{"compound": "Rb2TeO2F4", "space_group": "I4/m, No. 87", "system": "uniaxial strain ε = -0.8% along [001]", "method": "HSE12", "calculated Eg [eV]": 5.85}
{"compound": "LaYInAl", "space_group": "F-43m", "method": "PBEsol", "bulk modulus [GPa]": 60}
{"compound": "Zr2Sn3S10", "space_group": "P-3m1", "method": "HISS", "calculated lowest direct bandgap [eV]": 2.698}
{"compound": "Ru7Pd", "space_group": "Im-3m, No. 229", "method": "r2SCAN", "N(E) within ~0.2 eV of EF [states/eV per atom]": 1.905}
{"compound": "Sn2GeSi", "space_group": "Pmm2", "system": "-2.25% uniaxial strain along [010]", "method": "SCAN", "N(E) within ~0.2 eV of EF [states/eV per atom]": 0.050}
{"compound": "PtBr3I", "space_group": "C2/m, No. 12", "method": "rVV10", "bulk modulus [GPa]": 29}
{"compound": "LiO", "space_group": "P-62m, No. 189", "system": "external pressure of 6 GPa", "method": "PET-OMat-S (machine-learned potential)", "average lattice thermal conductivity at room temperature [W/m-K]": 7.600, "in-plane (⊥ c) lattice thermal conductivity at room temperature [W/m-K]": 6.614, "κL along the c axis at room temperature [W/m-K]": 9.574, "mean phonon thermal conductivity κph at room temperature, excluding phonon-isotope scattering [W/m-K]": 7.630}
{"compound": "BaSrAuAs", "space_group": "F-43m", "method": "LDA", "mh* (harmonic average over directions) [m_0]": 0.191, "polycrystalline shear modulus in the Voigt-Reuss-Hill approximation [GPa]": 26.15, "VRH Young's modulus [GPa]": 66.76, "c11 [GPa]": 94.55, "c12 [GPa]": 27.40}
{"compound": "zircon-type HfSiO4", "system": "(110)-plane biaxial strain: +2%", "experimental value": "unstrained HfSiO4 (I41/amd): volume 10.73 Å³/atom (diffraction)", "method": "r2SCAN", "average volume per atom [Å³ per atom]": 11.0}
{"compound": "Ta2CrIr", "space_group": "P4/mmm", "method": "PET-OMAD-S (machine-learned potential)", "lowest q = 0 optical phonon frequency ν_opt (minus sign if imaginary) [cm-1]": 104.2}
{"compound": "MgBeZn4S6", "space_group": "P3m1, No. 156", "method": "HSE06", "calculated Eg [eV]": 3.70}
{"compound": "Ba2Au", "space_group": "Cmce, No. 64", "method": "PBEsol", "average volume per atom [Å³ per atom]": 47.4}
{"compound": "BaCd2Sb", "space_group": "P4mm, No. 99", "method": "r2SCAN", "basal-plane resistivity scaling figure of merit (ρ0λ) [10⁻¹⁶ Ω m²]": 27.75, "ρλ along the c-axis [10⁻¹⁶ Ω m²]": 28.04}
{"compound": "TlTaF6", "space_group": "Fm-3m, No. 225", "method": "LDA", "bulk modulus [GPa]": 21}
{"compound": "TiMo2CN2", "space_group": "P3m1", "method": "r2SCAN", "remark": "doubtful: the cells may be in different spin or electronic states, so their differences needn't come from the stated change", "N(E) within ~0.2 eV of EF [states/eV per atom]": 0.240}
{"compound": "Cs3NaW2O8", "space_group": "P-3m1, No. 164", "method": "LC-ωPBE", "bulk modulus [GPa]": 23}
{"compound": "ZnTe", "space_group": "F-43m", "system": "+1.5% uniaxial strain along [111]", "method": "rMS-RPBEl", "E_strain [meV atom⁻¹]": 2.240, "uniaxial stress (tension positive) [GPa]": 1.508}
{"compound": "BeZn3S2Se2", "space_group": "Cmm2", "system": "-1% biaxial strain in the (001) plane", "method": "r2SCAN", "remark": "without LO-TO splitting", "highest Γ-point phonon frequency [cm-1]": 476}
{"compound": "MgV2O6", "space_group": "C2/m, No. 12", "method": "PBEsol", "remark": "doubtful: this method may have relaxed the cell to another structure than the given one", "lowest q = 0 optical phonon frequency ν_opt (minus sign if imaginary) [cm-1]": 90.28, "mean high-frequency relative permittivity": 4.098}
{"compound": "Cd2Pb2SSe2Te", "space_group": "Amm2, No. 38", "method": "PBEsol", "CBM effective mass [m_0]": 0.52}
{"compound": "HfZrSi", "space_group": "P63/mmc", "method": "PBEsol", "bulk modulus [GPa]": 138}
{"compound": "Hg2SeS", "space_group": "P-4m2", "method": "LDA", "average volume per atom [Å³ per atom]": 25.8}
{"compound": "KRb3Sr4Bi3As", "space_group": "I4mm", "method": "Hartree-Fock+SOC", "highest zone-center phonon frequency of the computed cell [cm-1]": 148.3, "alloy formation enthalpy from the I4mm parent compounds KRb3Sr4Bi4 and KRb3Sr4As4 [meV atom⁻¹]": 9.181}
{"compound": "Ag2SnGeAs2", "space_group": "P1, No. 1", "system": "using the Au2SnGeAs2 cell parameters", "method": "WC", "calculated Eg [eV]": 0.00}
{"compound": "Ti3Bi", "space_group": "Pm-3n, No. 223", "method": "r²SCAN+rVV10", "average volume per atom [Å³ per atom]": 18.3}
{"compound": "RhMn", "space_group": "R-3m, No. 166", "experimental value": "RhMn (Pm-3m): volume 14.10 Å³/atom (diffraction)", "method": "HSE06", "remark": "not the ground state; doubtful", "average volume per atom [Å³ per atom]": 11.9}
{"compound": "V4WAl", "space_group": "P4/mmm, No. 123", "method": "r2SCAN", "N(E) within ~0.4 eV of EF [states/eV per atom]": 0.913, "highest zone-center phonon frequency of the computed cell [cm-1]": 370.1}
{"compound": "ZnIn2O2Se2", "space_group": "C2, No. 5", "method": "SevenNet-0 (machine-learned potential)", "average volume per atom [Å³ per atom]": 22.9}
{"compound": "In2GeTe", "space_group": "I-42d, No. 122", "method": "MACE-MPA-0 (machine-learned potential)", "average volume per atom [Å³ per atom]": 33.7}
{"compound": "CaF2-type NiSi2", "experimental value": "volume 13.17 Å³/atom (diffraction)", "method": "PBEsol", "average volume per atom [Å³ per atom]": 13.0}
{"compound": "Be2HgZnTe4", "space_group": "P3m1, No. 156", "method": "r²SCAN+D3(BJ)", "formation energy per atom [eV atom⁻¹]": -0.34}
{"compound": "SrAg2PbCl6", "space_group": "R-3, No. 148", "system": "uniaxial strain ε = +0.75% along [1-100]", "method": "r2SCAN", "E_strain [meV atom⁻¹]": 0.088, "uniaxial stress (tension positive) [GPa]": 0.129}